crystal & space group & system & theory & result & experiment \\
\hline
Mg2AsCl & R3m, #160 & - & DFT (PBEsol) & a 4.366 Å; c lattice constant 18.86 Å; density 2.544 g/cc; average nearest-neighbor distance 2.531 Å; minimum distance between any two atoms 2.467 Å & - \\
Hf3S2Se2Te2 & C2, #5 & - & r2SCAN+D3(BJ) & a 6.550 Å; cell length b 11.34 Å; c lattice constant 6.544 Å; density 6.933 g/cc; average nearest-neighbor distance 2.636 Å; conventional unit cell angle β 93.67 degrees & - \\
Bi2Sb2STe5 & Pm, #6 & Cl substituting for S, site fraction 1/4 & r2SCAN+D3(BJ) & a 7.401 Å; cell length b 4.351 Å; c lattice constant 10.51 Å; average distance from the dopant site to its 3 nearest neighbors 3.012 Å; relative change in mean atomic volume 0.465 % & - \\
ordered Cd0.5Zn0.5S & P3m1, #156 & - & DFT (PBEsol) & a 3.937 Å; c lattice constant 6.531 Å & - \\
AlIn2P3 & P3m1, #156 & Hf substituting for In (site 1 of 2), site fraction 1/8 & r2SCAN meta-GGA & a 4.063 Å; c lattice constant 10.02 Å; average distance from the dopant site to its 4 nearest neighbors 2.496 Å; relative change in mean atomic volume -0.034 % & - \\
ZnCuBe4 & F-43m, #216 & - & DFT (PBE) & a 6.109 Å & - \\
Hf2S3Se & P3m1 & - & PBE+D3(BJ) & a 3.540 Å; c lattice constant 12.20 Å & - \\
2H-WTe2 & P63/mmc & under -1.5% of biaxial strain in the (0001) plane & rev-vdW-DF2 & a 3.496 Å; c lattice constant 14.20 Å & - \\
tetragonal ZrO2 & - & - & DFT (PBEsol) & a 3.584 Å; c lattice constant 5.177 Å; density 6.152 g/cc; average nearest-neighbor distance 2.074 Å; minimum distance between any two atoms 2.074 Å & a = 3.599, c = 5.159 Å (powder X-ray diffraction), density 6.09 g/cm³ (tetragonal, ceramic, Y2O3-stabilised) \\
ordered Mg0.2Zn0.8Te & Cm, #8 & - & DFT (PBEsol) & a 7.503 Å; cell length b 4.332 Å; c lattice constant 17.98 Å & - \\
LaPd2Si2 & I4/mmm & under +1.5% of biaxial strain in the (001) plane & DFT (PBE) & a 4.369 Å; c lattice constant 9.841 Å & unstrained LaPd2Si2 (ThCr2Si2-type tetragonal, I4/mmm): a = 4.284, c = 9.862 Å (powder X-ray diffraction) \\
VYO4 & I41/amd, #141 & - & DFT (PBEsol) & a 7.099 Å; c lattice constant 6.234 Å; density 4.310 g/cc; average nearest-neighbor distance 1.804 Å; minimum distance between any two atoms 1.708 Å & a = 7.123, c = 6.292 Å (zircon type), density 4.23 g/cm³ (single crystal, 300 K) \\
MoSiO4 & Cmmm & F substituting for O (next to 1 Si), 25% F & DFT (PBEsol) & a 6.418 Å; cell length b 6.986 Å; c lattice constant 2.628 Å; mean shortest interatomic distance from the doping site 2.056 Å; relative change in mean atomic volume 5.637 % & - \\
HfZrS3Se & P3m1, #156 & - & PBE+D3(BJ) & a 3.646 Å; c lattice constant 11.80 Å & - \\
ordered Si0.5Ge0.25Sn0.25 & P-4m2, #115 & - & r2SCAN meta-GGA & a 4.080 Å; c lattice constant 5.806 Å & - \\
AuInSe2 & R3m & - & PBE+D3(BJ) & a 4.331 Å; c lattice constant 20.49 Å; density 7.029 g/cc; average nearest-neighbor distance 2.581 Å; mean interlayer spacing ⟨d⟩ 6.831 Å & - \\